Simulation summary

formula & space group & case & method & result & experiment \\
\hline
alpha-Al2O3 & R-3c, No. 167 & - & r²SCAN & mean linear thermal expansion (1000 K) 8.5 ppm/K; mean linear thermal expansion (1300 K) 8.6 ppm/K & - \\
BiTeI & P3m1 & at 300 K & r2SCAN+rVV10 & lattice thermal conductivity 2.3 W/(m K); isotopically pure lattice thermal conductivity 2.3 W/(m K); lattice thermal conductivity in 100 nm grains 1.7 W/(m K); lattice thermal diffusivity 2.2 mm²/s; isochoric heat capacity 1.06 MJ/(m³ K); heat capacity weighted anharmonic linewidth percent of frequency 1.6 & thermal conductivity 1 W/(m K) (polycrystal, 300 K, less the electrons' part, laser flash with Dulong-Petit heat capacity) \\
AuF2 & Immm, No. 71 & at 300 K & r2SCAN+rVV10 & cubic forces at classical thermal displacements percent of harmonic 24; four phonon percent of heat carrying phonons scattering 16; tunnelling percent of conductivity 2 & - \\
Mg2MnSe3 & Imm2 & - & r2SCAN+rVV10 & calculated band gap 2.80 eV & - \\
C2H5N3OS & P21/c, No. 14 & - & r2SCAN+rVV10 & rms displacement at 298 K (O, a) 0.182 Å; rms displacement at 298 K (O, b) 0.211 Å; rms displacement at 298 K (O, c) 0.170 Å; rms displacement at 298 K (N, a) 0.145 Å; rms displacement at 298 K (N, b) 0.170 Å; rms displacement at 298 K (N, c) 0.182 Å & - \\
LaPtAuGa2 & P4/nmm & - & r²SCAN & electron phonon coupling lambda 0.70; three lowest branches share of lambda 33 %; superconducting temperature 2.1 K; superconducting temperature anisotropic 2.1 K; superconducting temperature by McMillan's formula 2.3 K; superconducting temperature by Allen and Dynes formula 2.4 K & - \\
Pb2OF2 & P42/nmc, No. 137 & holes & r2SCAN with spin–orbit coupling & Seebeck coefficient at 900 K (doping 1e+18 per cm³) 844 μV/K; Seebeck coefficient at 900 K (doping 1e+19 per cm³) 646 μV/K; Seebeck coefficient at 900 K (doping 1e+20 per cm³) 447 μV/K; Seebeck coefficient at 900 K (doping 1e+21 per cm³) 249 μV/K & - \\
ThNCl & P4/nmm, No. 129 & - & r²SCAN & volume 19.5 Å³/atom & - \\
HgCs2I4 & P21/m, No. 11 & - & r2SCAN+rVV10 & powder d 0.00 pm/V; largest d with pump and harmonic polarised alike 0.00 pm/V & - \\
Ba3MgRu2O9 & P63/mmc & at 300 K & r²SCAN & cubic forces at classical thermal displacements percent of harmonic 16; four phonon percent of heat carrying phonons scattering 7; tunnelling percent of conductivity 9 & - \\
In6TeO12 & R-3, No. 148 & electrons & HSE06 with spin–orbit coupling & Seebeck coefficient at 900 K (doping 1e+18 per cm³) -447 μV/K; Seebeck coefficient at 900 K (doping 1e+19 per cm³) -254 μV/K; Seebeck coefficient at 900 K (doping 1e+20 per cm³) -95 μV/K & - \\
PdPbF4 & I4/mcm, No. 140 & electrons & HSE06 with spin–orbit coupling & highest power factor over relaxation time (300 K) 4.4 ×10¹⁰ W/(m K² s); highest power factor over relaxation time (600 K) 15 ×10¹⁰ W/(m K² s); highest power factor over relaxation time (900 K) 27 ×10¹⁰ W/(m K² s) & - \\